| Formula | Symmetry | Case | Method | Remark | Result | observed |
|---|---|---|---|---|---|---|
| pseudowollastonite-type strontium metasilicate | - | biaxial ε_∥ = -0.5%, (010) plane | LDA | - | calculated smallest direct gap 4.697 eV | - |
| C14H24Ge2 | C2/m | - | HSE06+D3 | - | calculated smallest direct gap 5.815 eV; hole mass (harmonic mean over directions) 2.804 m_e | - |
| In6S7 (hexaindium heptasulfide) | P2_1/m | biaxial ε_∥ = -2.25%, (010) plane | PBE0 | doubtful | calculated smallest direct gap 1.229 eV | unstrained In6S7 (P21/m): band gap = 0.64 eV (single crystal, electrical conductivity and Hall coefficient against temperature) |
| S (elemental sulfur) | C2/c | - | r2SCAN-L | - | calculated smallest direct gap 1.972 eV | - |
| HfZr2SiC4 | P3m1 | at 2.5 GPa | HSE | - | calculated smallest direct gap 1.665 eV; hole mass (harmonic mean over directions) 1.073 m_e | - |
| CSe2 | Pnma | - | DD-r2SCANH | - | calculated smallest direct gap 4.593 eV | - |
| NaScAg2Cl6 | R3 | - | HSE | - | calculated smallest direct gap 4.595 eV | - |
| Pb5TaSb3O15 | P3m1 | - | HSE | - | calculated smallest direct gap 2.897 eV | - |
| InAlPAs | Pmm2 | - | AM05 | - | calculated smallest direct gap 1.086 eV | - |
| Ag3PS4 (silver orthothiophosphate) | P-43m | - | HSE | - | calculated smallest direct gap 1.935 eV | Ag3PS4 (Pmn21): band gap = 2.43 eV (powder, diffuse reflectance) |
| wurtzite-derived beryllium silicon nitride | - | - | HSE | - | calculated smallest direct gap 6.687 eV; hole mass (harmonic mean over directions) 0.786 m_e | - |
| coesite (silicon(IV) oxide) | - | biaxial ε_∥ = +1%, (100) plane | HSE | - | calculated smallest direct gap 7.681 eV; median energy of the optical transitions 15.53 eV | unstrained SiO2 (P42/mnm): optical gap = 8.75 eV (single crystal, 290 K, optical absorption threshold) |
| MgAg2ZrSe4 | I-4 | biaxial ε_∥ = +2.4%, (001) plane | r²SCAN | - | calculated smallest direct gap 2.333 eV | - |
| ordered Mg0.75Zn0.25O | Pmmm | biaxial ε_∥ = +2%, (100) plane | HSE06@PBE | - | calculated smallest direct gap 5.053 eV | - |
| IrI3 (iridium triiodide) | P-31m | - | r2SCAN+rVV10 | - | calculated smallest direct gap 1.546 eV | - |
| ordered Cd0.6Hg0.4S | Imm2 | - | GW (G0W0@r2SCAN) | - | calculated smallest direct gap 1.120 eV | - |